DFT results

Q: What does WC give for In2GaP3 (space group R3, rhombohedral) (remark: doubtful: it includes the strain energy of another functional's geometry)?
A: The enthalpy of formation is -0.25 eV/atom.

Task: estimate the GGA-PBEsol result for Ti3Ta3C2N4 (space group P3m1, trigonal).
Answer: volume per atom 10.1 Å^3/atom

Q: What does GFN1-xTB (tight binding) give for Pt7Pd (space group Fm-3m, cubic)?
A: The lowest optical-branch frequency at the BZ center (negative for an imaginary mode) is 81.07 cm⁻¹.

Task: estimate the PET-OMat-S (machine-learned potential) result for ordered Ta0.5Nb0.5Al3 (space group P4/mmm, tetragonal) (remark: without LO-TO splitting).
Answer: maximum zone-center phonon frequency (no LO-TO splitting) 339 cm⁻¹

Task: estimate the r²SCAN result for RbSe (space group P-6m2, hexagonal).
Answer: lattice parameter a 5.490 Å, c lattice constant 6.011 Å, volumetric mass density 3.480 g cm⁻³ and average distance from each atom to its closest neighbor 2.976 Å

Task: estimate the GGA-PBEsol result for MnSn (space group P6/mmm, hexagonal).
Answer: lowest optical-branch frequency at the BZ center (negative for an imaginary mode) 101.3 cm⁻¹

Q: What does SevenNet-0 (machine-learned potential) give for Ta2CrMnCo2 (space group C2/m, monoclinic)?
A: The transverse sound velocity vt of the polycrystalline aggregate is 1.929 km s⁻¹ and the elastic Debye temperature θD is 275.2 K.

Q: What does GGA-PBEsol give for CuNiSn (space group P4/nmm, tetragonal)?
A: The volume per atom is 14.8 Å^3/atom.

Q: What does GW (G₀W₀@r2SCAN) give for Sc2InAlN4 (space group P2/m, monoclinic) (uniaxial strain ε = +2.4% along [100])?
A: The calculated lowest direct band-gap energy E_dir is 2.759 eV.

Task: estimate the GGA-PBEsol result for Li6TePo2 (space group Immm, orthorhombic).
Answer: bulk modulus B 25 GPa

Task: estimate the r²SCAN result for Y2AlInO6 (space group P21/c, monoclinic) (in the Sc2AlInO6 lattice).
Answer: static k value 14.4

Task: estimate the GW (G₀W₀@r2SCAN) result for SrPtAs2O8 (space group C2/m, monoclinic) (in the BaPtAs2O8 lattice).
Answer: calculated lowest direct band-gap energy E_dir 3.851 eV

Q: What does AFQMC give for RbClF2 (space group R-3m, rhombohedral)?
A: The cohesive energy per atom is 2.692 eV/atom.

Task: estimate the PET-OMat-S (machine-learned potential) result for ordered Hg0.2Zn0.8Te (space group I-4m2, tetragonal) (strained +2.4% in shear between [100] and [001]) (remark: without LO-TO splitting).
Answer: maximum zone-center phonon frequency (no LO-TO splitting) 185 cm⁻¹

Q: What does r²SCAN give for Ti2VAu (space group Ama2)?
A: The EPC constant λ is 0.374 and the electronic mean free path at T = 300 K is 3.410 nm.

Q: What does r²SCAN give for FrAuS (space group Cmcm, orthorhombic)?
A: The lattice parameter a is 7.211 Å, the b is 8.666 Å, the c lattice constant is 6.883 Å, the volumetric mass density is 6.981 g cm⁻³, the average distance from each atom to its closest neighbor is 2.758 Å and the mean nearest-neighbour (NN) distance of sulfur for a coordination number of 2 is 2.321 Å.

Task: estimate the PET-MAD-S 1.6 (machine-learned potential) result for Cd2SnGeAs4 (space group I-42m, tetragonal).
Answer: VRH shear modulus G 26.59 GPa, Young's modulus (Voigt–Reuss–Hill average) 69.07 GPa, second-order elastic constant C11 78.16 GPa, second-order elastic constant C12 45.28 GPa, second-order elastic constant C13 45.87 GPa and second-order elastic constant C33 85.44 GPa

Q: What does HSE give for chalcopyrite copper gallium telluride (space group I-42d, tetragonal)?
A: The lattice parameter a is 6.063 Å, the c lattice constant is 12.03 Å, the volumetric mass density is 5.835 g cm⁻³, the average distance from each atom to its closest neighbor is 2.607 Å, the shortest Te–X distance (X in the first shell) is 2.595 Å and the distance from tellurium to the furthest atom in its first coordination sphere is 2.642 Å.
Experiment gives it a = 6.013, c = 11.93 Å (chalcopyrite, 298 K) and a density of 5.99 g/cm³ (chalcopyrite).

Task: estimate the PET-OMAD-S (machine-learned potential) result for MgZn2SeTe2 (space group P3m1, trigonal) (remark: without LO-TO splitting).
Answer: maximum zone-center phonon frequency (no LO-TO splitting) 303 cm⁻¹

Task: estimate the rMS-RPBEl result for AlB3P2As2 (space group P3m1, trigonal).
Answer: mean density of states in a window of roughly ±0.2 eV centred on EF 0.161 states/eV per atom

Q: What does HSE12+SOC give for Bi2OS2 (space group P4/nmm, tetragonal)?
A: The calculated band gap is 0.69 eV.
Experimentally, it has an optical gap of 0.99 eV (from a Tauc plot that assumes a direct transition, at an unstated temperature, by diffuse reflectance, on a powder).

Task: estimate the GGA-PBEsol result for AcScF6 (space group R-3m, rhombohedral) (under 8 GPa pressure).
Answer: static k value 16.3

Task: estimate the LDA result for Co2NiCu3Sn6 (space group R-3) (at 12 GPa).
Answer: mean density of states in a window of roughly ±0.4 eV centred on EF 0.515 states/eV per atom

Task: estimate the SevenNet-l3i5 (machine-learned potential) result for LiIrTe2 (space group P-3m1, trigonal).
Answer: volume per atom 21.8 Å^3/atom

Task: estimate the GGA-PBEsol result for AgScS2 (space group P-4m2, tetragonal).
Answer: static k value 9.9

Task: estimate the r2SCAN-L result for Mo4S3SeTe4 (space group P3m1, trigonal) (remark: doubtful: it includes the strain energy of another functional's geometry).
Answer: enthalpy of formation -0.53 eV/atom

Q: What does RPA@r2SCAN give for V2Nb2CN (space group P3m1)?
A: The enthalpy of formation is -0.67 eV/atom.

Q: What does GGA-PBEsol give for SrAu2Al3 (space group P6/mmm, hexagonal)?
A: The volume per atom is 19.6 Å^3/atom.

Task: estimate the PET-MAD-S 1.6 (machine-learned potential) result for YAgSe2 (space group P-421m, tetragonal).
Answer: volume per atom 24.6 Å^3/atom

Task: estimate the GGA-PBEsol result for BaNi3Li2 (space group P6/mmm) (on the lattice of BaNi3Zn2).
Answer: net magnetization 0.00 Bohr magnetons per atom

Task: estimate the GGA-PBEsol result for BaVPO6 (space group P312).
Answer: me* 1.41 m0

Task: estimate the HSE result for Ta2VCo2Ni (space group C2/m, monoclinic).
Answer: elastic Debye temperature θD 460.3 K